Formula	Symmetry	Case	Theory	Cell volume per atom [A^3/atom]	lab value
alpha-Sn	-	pressurized to 6 GPa	DFT-PBE	32.7	Sn (Fd-3m) at ambient pressure: volume = 34.19 Å³/atom (diffraction)
trigonal TiAl	#164	2/2 SL	PET-OMat-S (machine-learned potential)	16.8	-
cubic antiperovskite Sr3NSb	-	-	DFT-PBEsol	27.2	-
tetragonal PbTiO3	P4mm	at 4 GPa	DFT-PBEsol	12.0	PbTiO3 (P4mm) at ambient pressure: volume = 12.67 Å³/atom (158 K, diffraction)
tetragonal TaNbN2	#123	-	MACE-MPA-0 (machine-learned potential)	11.0	-
cubic BaCl2	-	-	PET-OMAD-S+D3(BJ) (machine-learned potential)	30.7	volume = 32.95 Å³/atom (diffraction)
W	-	-	RPBE	16.4	volume = 15.85 Å³/atom (diffraction)
calcite CaCO3	R-3c	-	DFT-PBEsol	12.2	volume = 12.20 Å³/atom (diffraction)
Ru3Ag	P4/mmm	-	DFT-PBEsol	14.2	-
hexagonal Ti2AlN	#194	-	DFT-r2SCAN	13.1	-
CaO	-	(001) in-plane biaxial strain of +2.4%	DFT-r2SCAN	14.4	unstrained CaO (Fm-3m): volume = 13.95 Å³/atom (298 K, diffraction)
trigonal SiC	#156	-2% strain applied along the [1-100] axis	DFT-PBEsol	10.6	unstrained SiC (R3m): volume = 10.33 Å³/atom (diffraction)
tetragonal GaAlN2	#123	-1% strain applied along the [001] axis	DFT-r2SCAN	8.8	-
rock-salt ScSb	#225	-	AM05	24.4	volume = 25.05 Å³/atom (diffraction)
rhombohedral SnGeSSe	#160	(0001) in-plane biaxial strain of -1.5%	RPBE	26.3	-
tetragonal TiTaAl2	#139	-	PET-OMat-S (machine-learned potential)	16.4	-
rock-salt ScN	#225	pressurized to 4 GPa	DFT-PBEsol	10.9	ScN (Fm-3m) at ambient pressure: volume = 11.39 Å³/atom (diffraction)
Li5Cd2	R-3m	-	DFT-r2SCAN	18.3	-
tetragonal Ge2Si	#141	(001) in-plane biaxial strain of +2%	PET-OMAD-S (machine-learned potential)	22.2	-
B1 BaSe	-	-1.5% strain applied along the [110] axis	PET-MAD-S 1.6 (machine-learned potential)	36.3	unstrained BaSe (Fm-3m): volume = 35.94 Å³/atom (diffraction)
trigonal GaInP2	#156	-	GFN1-xTB (tight binding)	24.1	-
KYS2	R-3m	at 6 GPa	PET-OMat-S+D3(BJ) (machine-learned potential)	22.7	KYS2 (R-3m) at ambient pressure: volume = 25.54 Å³/atom (293 K, diffraction)
BeSO4	I-4	-	PET-OMat-S (machine-learned potential)	12.3	volume = 11.59 Å³/atom (diffraction)
tetragonal GaBP2	#115	pressurized to 3 GPa	DFT-PBE	15.5	-